r²SCAN gives CaO6PbTi2 in Pmm2, no. 25 a density ρ of 5.62 g/cm3, an energy relative to competing phases of 19 meV/atom and a cohesive energy of 6.11 eV/atom.
r²SCAN gives AgBr4Cs2Li in P-4m2, no. 115 a ΔE_f of -1.55 eV/atom.
r²SCAN gives BiKPb2Pt in Cmcm, no. 63 (non-spin-polarized) an average volume per atom of 31.2 Å³/atom.
HSE gives CuScS2 in P3m1 a computed energy gap of 2.00 eV. In the lab, it shows a band gap of 1.8 eV (optical absorption).